Calculated properties

Within SevenNet-0 (machine-learned potential), Ir3Co4Rh [P4mm] (at 4.5 GPa) is found to have a volume of 12.4 Å³/atom.
chi-WCo3 was studied in PET-OMat-S (machine-learned potential), where its volume equals 11.5 Å³/atom. Measurements on it find a volume of 11.69 Å³/atom (diffraction).
PbTe2 [Pa-3, #205] was studied in PBEsol, where its longitudinal speed of sound in a polycrystal equals 2.382 km/s, its transverse speed of sound in a polycrystal equals 0.787 km/s and its elastic Debye temperature equals 80.03 K.
Within r2SCAN, AuRhGeS4 [Imma, #74] (biaxially strained by -2.25% in the (100) plane) is found to have a mean in-plane stress, positive in tension of -4.265 GPa.
Within HSE06+D3, C4H10F4SiS2 [P21/c, #14] (with the lattice vectors of C4H10F4GeS2) is found to have a computed band gap of 6.70 eV.
C14H9I [Pnma, #62] (external pressure of 1.5 GPa) was studied in rVV10, where its volume equals 10.2 Å³/atom. Experiment gives C14H9I (Pnma) at ambient pressure a volume of 11.48 Å³/atom (293 K, diffraction).
In2Sc3BN6 [Pm, #6] was studied in HSE06, where its computed smallest direct gap equals 2.277 eV.
Within PET-MAD-S 1.6 (machine-learned potential), KLiZnS2 [I-4m2, #119] is found to have an elastic constant C44 of 8.92 GPa, a Poisson's ratio (Hill average) of 0.262, a longitudinal speed of sound in a polycrystal of 4.430 km/s, a transverse speed of sound in a polycrystal of 2.515 km/s and an elastic Debye temperature of 303.9 K.